When ordered In<sub>0.25</sub>Ga<sub>0.5</sub>Al<sub>0.25</sub>Sb (R3m) is calculated with PBE0+D3(BJ), the theoretical min. direct gap is 0.950 eV.

We ran PET-MAD-S 1.6 (machine-learned potential) on CsCl-type LiAg and found that its mean atomic volume is 15.6 Å³/atom. Experimentally, it has a volume of 15.90 Å³/atom (diffraction).

We ran PBE+U on HfTi3O8 (Cmmm) (-3% biaxial strain in the (100) plane) and found that its average electron effective mass is 0.78 m_0.

We ran r2SCAN+D3(BJ) on As (P6<sub>3</sub>/mmc) and found that its total-energy difference E − E_Pm-3m is 202.6 meV per atom.

We ran MACE-MPA-0 (machine-learned potential) on Li<sub>2</sub>ZnO<sub>2</sub> (P2<sub>1</sub>/c) and found that its K<sub>0</sub> is 71 GPa.

We ran HSE06@PBE on ZrGeO4 (P-4m2) (at 6 GPa) and found that its theoretical energy gap is 2.66 eV.

We ran rev-vdW-DF2 on Sn2Ge2SSe3 (Pm) (at 2 GPa) and found that its mean atomic volume is 23.4 Å³/atom.

We ran PBE+U on GdMoRe<sub>3</sub>Si<sub>2</sub> (Pnnm) and found that its ΔE<sub>f</sub> is -0.38 eV/atom.

When orthorhombic NiGe (Pnma) (pressurized to 9 GPa) is calculated with LDA (VWN), the theoretical energy gap is 0.00 eV.

When 4H-ZnS (P63mc) (started as P63mc (form 1)) is calculated with PBE, the ΔE<sub>f</sub> is -0.80 eV/atom. In the lab, ZnS (F-43m) shows a formation enthalpy of -206 kJ/mol (298 K, thermochemical tables).

When Mg<sub>3</sub>CdZn<sub>2</sub>O<sub>6</sub> (Cm) (-1.2% equibiaxial strain in (001)) is calculated with MACE-MPA-0 (machine-learned potential), the mean atomic volume is 12.8 Å³/atom.

We ran rev-vdW-DF2 on ordered BaSe<sub>0.5</sub>S<sub>0.5</sub> (P4/mmm) and found that its frequency of the lowest Γ-point optical mode (negative values denote imaginary frequencies) is 56.47 1/cm.

We ran PBEsol on CaMgFeH<sub>6</sub> (F-43m) (+1.5% equibiaxial strain in (110)) and found that its theoretical density is 2.791 g/cm^3, its mean nearest-neighbour distance is 1.748 Å, its minimum distance from Ca to its nearest neighbors is 2.336 Å, its longest Ca–neighbour distance in the first coordination sphere is 2.388 Å and its lattice strain Δd/d<sub>0</sub> of the (110) planes is -0.812 %.

We ran MACE-MPA-0 (machine-learned potential) on Ta<sub>2</sub>S<sub>5</sub> (Pmm2) (remark: without LO-TO splitting) and found that its highest Γ-point phonon frequency is 390 1/cm.

We ran PBEsol on baddeleyite (ZrO<sub>2</sub>) (pressurized to 8 GPa) and found that its theoretical min. direct gap is 4.097 eV. When ZrO2 (monoclinic, P21/c) at ambient pressure is measured, the smallest direct gap is 5.3 eV (electron energy loss spectroscopy).

When CuCdInO3 (P3m1) (at 15 GPa) is calculated with PET-MAD-S 1.6 (machine-learned potential), the mean atomic volume is 11.1 Å³/atom.

When WRuN (P4/nmm) (+1.2% uniaxial strain parallel to [100]) is calculated with PET-OMat-S (machine-learned potential), the mean atomic volume is 11.7 Å³/atom.

When BaTi<sub>2</sub>Sb<sub>2</sub>S (P4/mmm) is calculated with PET-OMat-S (machine-learned potential), the elastic constant C<sub>44</sub> is 20.89 GPa.

When a sheet of MoTe2 is calculated with MS2, the electron affinity is 3.78 eV.

When CoNi<sub>2</sub>Cu (P2/m) is calculated with PBEsol, the mean atomic volume is 10.6 Å³/atom.

We ran PBEsol on Mg3Zn2Se5 (Immm) and found that its shear modulus (VRH average) is 37.59 GPa, its Young's modulus E in the Hill approximation is 95.87 GPa, its Poisson's ratio (Voigt–Reuss–Hill average) is 0.275, its longitudinal sound velocity v<sub>l</sub> (polycrystalline) is 4.877 km s⁻¹ and its polycrystalline transverse sound velocity is 2.716 km s⁻¹.

When zinc-blende CdS (F-43m) (-3% uniaxial strain parallel to [001]) is calculated with PBEsol+D3(BJ), the theoretical min. direct gap is 1.185 eV. Measurements on unstrained CdS (sphalerite, F-43m) find a band gap of 2.42 eV (298 K).

We ran PET-OMat-S (machine-learned potential) on Li<sub>2</sub>CdPb (Fm-3m) and found that its mean atomic volume is 20.2 Å³/atom. In the lab, it shows a volume of 18.71 Å³/atom (diffraction).

When B2 MnHg (-3% equibiaxial strain in (111)) is calculated with LDA, the D(E) averaged from about 0.4 eV below to about 0.4 eV above E<sub>F</sub> is 0.688 states/eV per atom and the maximum local spin moment is 3.619 μ_B. Experimentally, unstrained MnHg (Pm-3m) has an ordered moment of 3.9 μB (for Mn, neutron diffraction).